With r2SCAN meta-GGA, we obtain for Zr3CrAl2C2 (P3m1) (on the lattice of Ta3CrAl2C2) a calculated band gap of 0.00 eV.
Calculations on MoW₄Ta₅ (P4/mmm) (-1.5% uniaxial strain along [110]) with GGA-PBEsol yield an atomic volume of 16.4 A^3/atom.
Calculations on NiBaGe₂ (Cmcm) with GGA-PBEsol yield a Θ_D (elastic) of 282.0 K.
Calculations on SrB₂S₄ (Cccm) with DD-RSH-CAM yield a calculated E_g (direct) of 4.094 eV.
Calculations on AuYOS (Cmme) with GGA-PBEsol yield an atomic volume of 17.1 A^3/atom.
Calculations on Ti4MnCu3 (P4/mmm) with MS0 (remark: doubtful: it includes the strain energy of another functional's geometry) yield an enthalpy of formation of -0.22 eV/atom.
With PBEsol+SOC, we obtain for Co₃U₂Si (P6₃/mmc) a net magnetization of 0.04 Bohr magnetons per atom.
With GGA-PBEsol, we obtain for InHf₃O (Cmcm) (-3% biaxial strain in the (001) plane) a calculated band gap of 0.00 eV.
With PET-OMat-S (machine-learned potential), we obtain for AgFeI4 (C2) an incompressibility of 4 GPa.
Calculations on PbTl₂Br₄ (C2/m) (-3.6% uniaxial strain along [100], other dimensions held) with GGA-PBEsol yield a hole effective mass (harmonic mean over directions) of 0.337 mₑ, a strain-induced change in total energy of 2.075 meV per atom and a uniaxial stress σ (positive in tension) of -0.440 GPa.
With HSE06 hybrid DFT, we obtain for CdZrF6 (Cmme) (on the lattice of PbZrF6) a calculated band gap of 6.24 eV.
With GGA-PBEsol, we obtain for Rh3Co13 (Cmm2) (+1% biaxial strain in the (010) plane) a longest center-to-vertex distance in the Rh coordination polyhedron of 2.669 Å and a lattice strain perpendicular to the (010) planes of -0.648 %.
Calculations on AlAgO₂ (P6₃/mmc) (+1.2% shear strain between [11-20] and [1-100]) with HSE06 hybrid DFT yield a calculated E_g (direct) of 4.192 eV, a strain-induced change in total energy of 0.672 meV per atom and a shearing stress (τ) of 1.322 GPa.
With CHGNet 0.3.0 (machine-learned potential), we obtain for WMnSr₂O₆ (P2₁/c) (+0.8% biaxial strain in the (100) plane) (remark: not the ground state) an atomic volume of 13.6 A^3/atom. Experiment gives unstrained WMnSr2O6 (P21/c) a volume of 12.92 Å³/atom (diffraction).
With GGA-PBEsol, we obtain for Mn₂Ag₂NiO₆ (R-3) (remark: not the ground state) an atomic volume of 11.1 A^3/atom.
Calculations on Ga₂CuIr₂CrTi₂ (P-4m2) (P-4m2 order with 67% unlike pairs) with BEEF-vdW (remark: doubtful: it includes the strain energy of another functional's geometry) yield a total energy with respect to the P-4m2 configuration with 100% unlike-atom pairs of 63.01 meV per atom.
Calculations on Pt₂Co₃Nb₃ (Pmm2) with GGA-PBEsol yield a mass density of 12.21 g/cm3, an average nearest-neighbour interatomic distance of 2.469 Å, a unit cell dimension a of 4.847 Å, a cell parameter along the b axis of 4.955 Å, a length of lattice vector c of 4.789 Å and a mean Nb-site bond distance (CN = 14) of 2.835 Å.
With MVS, we obtain for Ni₆CrSb (P4/mmm) a net magnetization of 0.36 Bohr magnetons per atom.
With PET-MAD-S 1.6 (machine-learned potential), we obtain for Nb3Ru3Ga2 (R3m) an atomic volume of 15.4 A^3/atom.
Calculations on Ba₂CN₂H₂ (P-3m1) with HSE06 hybrid DFT yield an electron effective mass m* of 0.95 mₑ.
With GGA-PBEsol, we obtain for GaAlZn₂Y (P4/nmm) a calculated band gap of 0.00 eV.
With HSE06+D3(BJ), we obtain for WVS₃Se (P3m1) (at 6 GPa) a net magnetization of 0.17 Bohr magnetons per atom.
With r2SCAN meta-GGA, we obtain for Ga₃BPAs₂Sb (P1) an enthalpy of formation of -0.22 eV/atom.
With HSE06 hybrid DFT, we obtain for AlY₃Mg₂ (P-3m1) an atomic volume of 25.9 A^3/atom.
With GGA-PBEsol, we obtain for ZnCu₂IrSc₄ (R-3m) a DOS within ~0.2 eV of E_F of 0.681 states/eV per atom.
With r2SCAN meta-GGA, we obtain for Na₂Zn₂GeSn (P-6m2) a spectral reflectance at 589 nm of 31.11 %, a refractive index at 589 nm of 2.376, an absorption index k at 589 nm of 1.549, a refractive index at 193 nm of 0.674 and an absorption index k at 193 nm of 1.867.
Calculations on GaNiPt₄ (Cmmm) (spins alternating (001) planes) with GGA-PBEsol yield a DOS within ~0.4 eV of E_F of 0.885 states/eV per atom, a highest spin magnetic moment among all atomic sites of 0.000 Bohr magnetons and an energy with respect to the ferromagnetically initialized state of 3.01 meV per Ni atom.
Calculations on Co₃Mo (P-6m2) with PBEsol+DMFT yield a largest persistent d-electron local moment in the paramagnet of 0.750 Bohr magnetons, a max. d-shell μ_inst of 1.745 Bohr magnetons and a quasiparticle mass renormalisation of 1.913.
Calculations on C₂₀H₁₃Br₂P (P-1) with HSE06+D3 yield an electron effective mass m* of 2.26 mₑ.
With MVS, we obtain for Fe3Pt2Ni5 (P3m1) a DOS within ~0.2 eV of E_F of 1.176 states/eV per atom, a spin polarization around the Fermi energy of -75.81 % and a highest spin magnetic moment among all atomic sites of 2.922 Bohr magnetons.
Calculations on Al₄InN₂As₃ (I-4m2) with HSE06 hybrid DFT yield a DOS within ~0.2 eV of E_F of 0.074 states/eV per atom, a Hill-averaged shear modulus G_H of 46.75 GPa, a Young's modulus E in the Hill approximation of 121.4 GPa, a C11 of 177.9 GPa, a C12 of 66.47 GPa and a C13 of 79.42 GPa.
Calculations on BiCrS₂ (R-3m) with r2SCAN meta-GGA yield a unit cell dimension a of 3.519 Å, a length of lattice vector c of 24.51 Å, a mass density of 6.163 g/cm3 and an average nearest-neighbour interatomic distance of 2.502 Å.